First-principles data

[MACE-MPA-0 (machine-learned potential)] Zr2TiSi3O12 (space group P2): atomic volume = 16.3 A^3/atom
[PET-OMat-S (machine-learned potential)] B1 aluminium nitride: atomic volume = 8.4 A^3/atom [experiment: AlN (P63mc): volume = 10.43 Å³/atom (diffraction)]
[DFT-PBE] trigonal tellurium (space group P3_121): atomic volume = 34.7 A^3/atom [experiment: volume = 33.94 Å³/atom (diffraction)]
[DFT-PBEsol] Pt4Tl2P3I3 (space group P3m1): atomic volume = 22.9 A^3/atom
[DFT-PBE] cubic Cu3AgBr4 (space group P-43m): atomic volume = 25.3 A^3/atom
[DFT-PBEsol] Co2NiPtB2 (space group Fmm2): atomic volume = 9.4 A^3/atom
[PET-OMat-S (machine-learned potential)] B2 iron rhodium (space group Pm-3m): atomic volume = 13.5 A^3/atom [experiment: volume = 13.41 Å³/atom (diffraction)]
[CHGNet 0.3.0 (machine-learned potential)] Sr2Ge (space group Pnma) (remark: doubtful: it relaxed to a cell whose proportions differ from the given one's by over 8%): atomic volume = 34.8 A^3/atom [experiment: volume = 33.67 Å³/atom (diffraction)]